## hexagonal CaNiSi2 (P63/mmc, no. 194)
GGA-PBEsol results
theoretical band gap: 0.00 eV

## Mg2ScPt9 (R-3m)
GGA-PBEsol results
theoretical band gap: 0.00 eV

## C6H4Br2S (P21/c), at 1 GPa
RS-DDH results
theoretical band gap: 4.30 eV

## LiNbO3-type ZnSnO3
r2SCAN meta-GGA results
theoretical band gap: 1.97 eV
lab value: band gap 3.4 eV

## Pt3SSe5 (P31m), +1% uniaxial strain along [11-20]
HSE06+D3(BJ) results
remark: doubtful: it relaxed to a cell whose proportions differ from the given one's by over 8%
theoretical band gap: 0.00 eV

## KLi3Ta4O12 (Im-3)
DD-r2SCANH results
theoretical band gap: 4.94 eV

## beta-InSe (P63/mmc, no. 194), pressurized to 2 GPa
DFT-LDA results
theoretical band gap: 0.45 eV
lab value: InSe (P63/mmc): band gap 1.34 eV (as the energy of the lowest free exciton, at 17 K, by optical absorption, on a single crystal)

## SiH4 (I-43m), -1.6% biaxial strain in the (111) plane
revPBE0 results
theoretical band gap: 9.07 eV

## orthorhombic Rb2PbSb2 (Ibam, no. 72)
DD-RSH-CAM results
theoretical band gap: 1.01 eV

## hexagonal Ir2BC (P-6m2, no. 187)
r2SCAN meta-GGA results
theoretical band gap: 0.00 eV

## kesterite Cu2ZnSnSe4
DFT-LDA results
theoretical band gap: 0.00 eV
lab value: band gap 1.05 eV (kesterite, direct, at zone centre, diffuse reflectance and transmission)

## TiSe3 (Cmcm), +2.4% biaxial strain in the (010) plane, other dimensions held
HSE06+D3(BJ) results
theoretical band gap: 0.55 eV

## hexagonal TmNiGe (P63/mmc, no. 194)
SCAN+rVV10 results
theoretical band gap: 0.00 eV

## TaNbN2 (Imm2), +2.4% biaxial strain in the (001) plane
GGA-PBEsol results
theoretical band gap: 0.00 eV

## trigonal Ta2MoCo8Ni (P3m1, no. 156)
r2SCAN meta-GGA results
theoretical band gap: 0.00 eV

## tetragonal Gd3Co2Zn (P4/mmm, no. 123)
HISS results
theoretical band gap: 0.00 eV

## monoclinic CsRbK2Pt2Te4 (C2, no. 5), (010)-plane biaxial strain: +1%
DD-r2SCANH+SOC results
theoretical band gap: 1.93 eV

## rhombohedral AuCuBr6 (R-3, no. 148)
HSE06 hybrid DFT results
theoretical band gap: 0.31 eV

## rhombohedral Al6Si5 (R-3c, no. 167), under uniaxial strain of +1% in the [0001] direction
MN12-SX results
theoretical band gap: 1.02 eV

## orthorhombic Ca2PN3 (Cmce, no. 64)
HSE06 hybrid DFT results
theoretical band gap: 3.88 eV

## Ni4Au3In3 (P2/m)
HISS results
theoretical band gap: 0.00 eV

## hexagonal KBaAs (P-62m, no. 189), in the unit cell of KBaSb
HSE06 hybrid DFT results
theoretical band gap: 0.85 eV

## triclinic C6H8Br4Hg2N2 (P-1, no. 2)
DD-RSH-CAM results
theoretical band gap: 5.45 eV

## tetragonal USb2 (P4/nmm, no. 129)
r2SCAN meta-GGA results
theoretical band gap: 0.00 eV
lab value: band gap 0 eV (a metal, no gap)